First-principles data

Crystal	Space group	System	Theory	Remark	Result	lab value
(100)-oriented Ca4PSbO surface	I4mm	9.1 Å film	LDA	-	surface energy 0.99 J/m2	-
(0001)-oriented hcp elemental lead surface	-	14.9 Å film	PBE	-	computed band gap 0.00 eV	bulk Pb (phase not stated): band gap 0 eV (a metal, no gap)
GaInSeTe	Cm	isolated sheet, 3 layers	r2SCAN+D3(BJ)	doubtful	ionization potential (IP) 5.40 eV	-
Os4Al13	P-1	Sn substitutional on Al (Sn_Al) (site 7 of 7), 1 in 26	PBE	-	substitutional energy 1.78 eV	-
Ge2SSe	P2_1/m	-	WC	-	computed maximum bandgap in the neighbourhood of the Fermi energy 0.864 eV; computed highest occupied to lowest unoccupied eigenvalue gap 0.864 eV	Ge2SSe (alloy, Pnma): band gap 1.28 eV (optical absorption)
HfTi2Si3C6	P31m	neutral Ti vacancy, 36-atom cell	r2SCAN	-	total magnetic moment per cell 2.003 μ_B; max. atomic spin moment ms 0.301 μ_B	-
Nb2Ti2CN3	I4/mmm	Pb substitutional on Nb (Pb_Nb), 1 in 8	PBEsol	-	lattice parameter a 4.374 Å; c 8.706 Å; mean dopant-site bond length (CN = 6) 2.274 Å; volume change per atom 3.103 %	-
(010)-oriented PdTiSi2 surface	Pmn2_1	5.7 Å film	r2SCAN	doubtful: it includes the strain energy of another functional's geometry	surface energy 0.78 J/m2	-